Compound  Symmetry  Case  expt.  Functional  Remark  Result
ordered W0.5Mo0.5O3  -  2D form  -  DFT-PBEsol  doubtful  electron affinity 7.69 eV
alpha-Si3N4  P31c  -1.5% biaxial strain in the (11-20) plane  Si3N4 (amorphous): electron mass 0.5 m_e (film, approximate value)  DFT-PBEsol  -  mean electron mass 0.68 m_e
NaLiFe2F6  Amm2  spins ferromagnetic  -  DFT-PBEsol  -  volume 10.7 Å³/atom
monoclinic Ni3PdGe4  #6  -  -  DFT-PBEsol  -  volume 13.8 Å³/atom
Na2OsO4  P-62m  -2.4% biaxial strain in the (0001) plane  -  DFT-PBE  -  strain normal to the (0001) plane 0.799 %
CdInAlO4  R3m  +0.75% biaxial strain in the (0001) plane  -  LAK  doubtful  hole mass (harmonic mean over directions) 3.462 m_e
trigonal Bi6Te5Se  #156  -1% uniaxial strain along [1-100]  -  DFT (LDA)  doubtful: the gap is so narrow that the bands may be crossed or inverted  calculated band gap 0.12 eV
tetragonal MgBaAsF  #129  -  -  SevenNet-l3i5+D3(BJ) (machine-learned potential)  -  volume 22.9 Å³/atom
rock-salt SrO  Fm-3m  at 6 GPa  SrO (Fm-3m) at ambient pressure: volume 17.18 Å³/atom (diffraction)  rigid-ion Morse (force field)  -  volume 15.9 Å³/atom
monoclinic Bi2Sn6AuPd  #3  +2.4% biaxial strain in the (100) plane  -  LAK  doubtful  density of states within about 0.2 eV of the Fermi level 0.338 states/eV per atom
hexagonal TaInSe4  #187  -  -  PBE+D3(BJ)  -  density of states within about 0.2 eV of the Fermi level 0.789 states/eV per atom
monoclinic Pt2Hf2S7Se  #8  -  -  GLLB-SC  -  hole mass (harmonic mean over directions) 0.727 m_e